Simulation summary

Crystal; Symmetry; Case; Theory; Remark; Result; experiment
C14H20MnN2O10; P-1; -; vdW-DF2; -; total magnetic moment per atom 0.11 μB/atom; -
In2Te3; Imm2; -; vdW-DF-C09; -; enthalpy of formation -0.24 eV/atom; In2Te3 (F-43m): formation enthalpy -47 kcal/mol (298 K)
Sc8B2N2Se3S; C2/m; on the lattice of Sc8C2N2Se3S; r2SCAN; -; DOS near E_F (about ±0.4 eV) 0.181 states/eV per atom; -
Mn2Co2Pd2GaAl; P-4m2; -; r2SCAN; -; total magnetic moment per atom 1.28 μB/atom; -
C12Cl8N4S2; C2/m; -; HSE06+D3; -; calculated direct band gap 1.102 eV; -
C6H4BCl3N2Se; C2/m; -; PET-OMAD-S+D3(BJ) (machine-learned potential); -; volume 13.3 Å3/atom; volume 14.43 Å³/atom (296 K, diffraction)
PbH3BrClF; Pnma; -; HSE06+BSE; -; E_b (lowest direct exciton) 2.692 eV; -
WV3S4Se2Te2; P3m1; -; rev-vdW-DF2; -; "DOS near E_F (about ±0.4 eV) 0.533 states/eV per atom; near-E_F spin polarization -15.64 %; maximum spin magnetic moment on a single atom 0.855 μB"; -
TaIr7; Fm-3m; -; LDA; -; DOS near E_F (about ±0.2 eV) 0.812 states/eV per atom; -
RaPdCl6; R-3m; -; r2SCAN+rVV10; -; calculated E_gap 0.87 eV; -
MnFe; P-6m2; P-6m2 order with 56% unlike pairs; rev-vdW-DF2; doubtful: it includes the strain energy of another functional's geometry; total-energy difference E − E(ordered P-3m1) 9.791 meV atom⁻¹; -
Co5CuAl4; P4/mmm; at 2.5 GPa; r2SCAN+rVV10; -; total magnetic moment per atom 0.16 μB/atom; -
CaAg5AlGa; Cmcm; -; PET-OMat-S (machine-learned potential); -; volume 19.0 Å3/atom; -
Ni3ZnO7; R-3; -; PET-MAD-S 1.6 (machine-learned potential); -; volume 10.0 Å3/atom; -
1T-PdSe2; P-3m1; +1.2% shear strain between [0001] and [1-100]; HSE06; -; "DOS near E_F (about ±0.2 eV) 0.294 states/eV per atom; avg. Fermi velocity v_F 4.926 10⁵ m/s; E(ε) − E(0) 0.145 meV atom⁻¹; σ_shear 0.237 GPa"; -
NaAuO2; Cmcm; +2% uniaxial strain along [010]; PBEsol; -; "length of lattice vector a 3.562 Å; lattice constant b 11.45 Å; c-axis length 5.866 Å; density ρ 6.996 g cm⁻³; mean nearest-neighbour distance 2.107 Å; shortest Au–X distance (X in the first shell) 2.004 Å"; -
W2MoS2Se2Te2; P3m1; -3% biaxial strain in the (0001) plane; r2SCAN+D3(BJ); -; "reflectance at 589 nm 39.34 %; refractive index at 589 nm 4.167; k (589 nm) 0.883; refractive index at 193 nm 2.028; k (193 nm) 2.297"; -
C7H10O5; P1; at 3 GPa; rVV10; -; softest optical mode frequency at q = 0 (negative if unstable) 98.82 cm-1; -
TiNi4Zn2Ge; Immm; -; PBEsol; -; enthalpy of formation -0.35 eV/atom; -
RbZn2I5; C2; -; HSE06; -; enthalpy of formation -1.05 eV/atom; -
triclinic CaGe2O5; -; +1% biaxial strain in the (010) plane; HSE06; -; "length of lattice vector a 5.509 Å; lattice constant b 5.505 Å; c-axis length 6.970 Å; density ρ 4.749 g cm⁻³; mean nearest-neighbour distance 1.840 Å; shortest Ca–X distance (X in the first shell) 2.294 Å"; "CaGe2O5 (P-1): c = 6.862 Å (powder X-ray diffraction, on the paper's own axes); unstrained CaGe2O5 (phase not stated): density 4.86 g/cm³"
HfV2SiC4; P3m1; -; r2SCAN-L; -; volume 12.1 Å3/atom; -
BaPbHgO2Br2; Cm; -; TPSS; doubtful; direction-averaged hole mass m_h (harmonic mean) 2.334 m_0; -
delafossite YCuO2; R-3m; +2% biaxial strain in the (0001) plane; HSE06; -; m_e* 0.68 m_0; -
HfPtMn; I4mm; -; TM; doubtful: it includes the strain energy of another functional's geometry; enthalpy of formation -0.52 eV/atom; -
alpha-cristobalite GeO2; P4_12_12; +3.6% shear strain between [100] and [001]; r2SCAN; -; m_e* 0.44 m_0; -
La2ScAlO6; P-6m2; -; HSE06; -; enthalpy of formation -3.06 eV/atom; -
Ba2CoAl; R3m; -; HSE06; -; "DOS near E_F (about ±0.2 eV) 0.885 states/eV per atom; avg. Fermi velocity v_F 2.724 10⁵ m/s; elastic stiffness c11 25.42 GPa; elastic stiffness c12 29.38 GPa; elastic stiffness c13 4.96 GPa; elastic stiffness c33 23.55 GPa"; -
C3Si; Pmma; +4.5% biaxial strain in the (001) plane, other dimensions held; HSE06; -; "calculated direct band gap 1.787 eV; E(ε) − E(0) 65.65 meV atom⁻¹; mean in-plane stress σ_∥ (positive = tensile) 27.06 GPa"; -
A15 Zr3Au; -; +3% biaxial strain in the (111) plane; EAM (force field); -; volume 23.1 Å3/atom; unstrained Zr3Au (Pm-3n): volume 20.64 Å³/atom (diffraction)
Ti5WZn2; I4/mmm; -; HISS; -; volume 16.0 Å3/atom; -
K5AgO2Te; P4/mmm; -; AM05; -; calculated direct band gap 1.706 eV; -